DFT results

As measured, Al5C3N (P63mc) has a volume of 11.22 Å³/atom (diffraction). According to r²SCAN, hexagonal Al5C3N in No. 186 has a cell volume per atom of 11.3 A^3/atom.